Calculations on a (100) slab of lanthanum iridium silicide (LaIrSi₃) (space group I4mm, No. 107) (4.3 Å thick film) with DFT-PBE yield a surface energy per unit area of 1.30 J m⁻².
Calculations on a neutral missing Te atom (site 1 of 5) in ordered Sb₂Te₂.₅Se₀.₅ (space group P1, No. 1) (30-site supercell) with DFT-PBEsol yield a calculated E_gap (HOMO-LUMO) of 0.182 eV.
With PET-OMat-S+D3(BJ) (machine-learned potential), we obtain for a (101̄0) slab of Na-Ba-Bi compound NaBaBi (space group P6̄2m, No. 189) (22.3 Å thick film) a surface energy per unit area of 0.61 J m⁻².
With HSE06@PBE, we obtain for neutral antisite Ga on the Al sublattice (site 1 of 3) in ordered Ga₀.₅Al₁.₅O₃ (space group R3, No. 146) (40-site supercell) a calculated largest eigenvalue gap in the neighborhood of the Fermi level of 6.138 eV and a calculated E_gap (HOMO-LUMO) of 6.138 eV. When Ga0.5Al1.5O3 (alloy, R-3c) is measured, the band gap is 7.88 eV (film, XPS energy-loss onset).
With DFT (LDA), we obtain for a Bi-on-Ge substitution (3-fold site) in SnSi₂CGe₂ (space group P3m1, No. 156) (biaxially strained by -2% in the ordered crystal's own (0001) plane, 1 out of 8) (remark: doubtful) a net spin magnetization integrated over the cell of 0.239 μB and a max. atomic spin moment ms of 0.009 μB.
Calculations on a neutral missing Se atom (site 1 of 3) in ordered In₀.₅Ga₀.₅Se₀.₇₅Te₀.₂₅ (space group P3m1, No. 156) (32-atom cell, μi = μi(pure element)) with vdW-DF-C09 yield a ΔEf of 2.30 eV.
With vdW-DF-cx, we obtain for the (110) surface of FeCo2Ni (space group P4/mmm) (6.9 Å film) a net spin moment of 1.70 μ_B/atom.
Calculations on a (101̄0) slab of hcp Ni (17.2 Å thick film) with DFT (r2SCAN) yield a density of states N(E) averaged over approximately EF ± 0.2 eV of 1.544 states/eV per atom, a spin polarization near the Fermi level of -79.55 % and a max. atomic spin moment ms of 0.921 μB.
With PET-MAD-S 1.6+D3(BJ) (machine-learned potential), we obtain for ordered Cd₀.₄Zn₀.₆S (space group R3m, No. 160) an atomic volume of 21.4 Å3/atom.
With DFT-PBEsol, we obtain for a (010) slab of IrNiGeSi (space group Pmc2₁, No. 26) (17.8 Å thick film) a WF of 4.87 eV.
With DFT-PBEsol, we obtain for CsSrBrCl₂ (space group P4mm, No. 99) (remark: doubtful) an orientationally averaged effective hole mass (harmonic average) of 2.427 m_e.
With PBE+D3(BJ), we obtain for NbNBr (space group P3m1) a heat of formation of -0.74 eV atom⁻¹.
Calculations on a (110) slab of sodium lithium selenide (NaLiSe) (space group F4̄3m, No. 216) (9.2 Å thick film) with DFT (LDA) (remark: doubtful: the cells may differ in a second way, such as a distortion that only some of them made, so their differences needn't come from the stated change) yield an ionization energy of 4.44 eV.
With r2SCAN+D3(BJ)-ATM, we obtain for a neutral missing Ga atom (site 6 of 6) in ordered GaP₀.₅As₀.₅ (space group Pm, No. 6) (24-atom cell, μi = μi(pure element)) (remark: doubtful) a ΔEf of 4.29 eV.
With PBE+D4, we obtain for the (110) surface of rock-salt RbH (space group Fm-3m) (8.4 Å film) an E_vac − E_CBM of 0.78 eV.
Calculations on ordered Mg₀.₅Zn₀.₅Se (space group P4/mmm, No. 123) with DFT (r2SCAN) yield an atomic volume of 19.7 Å3/atom.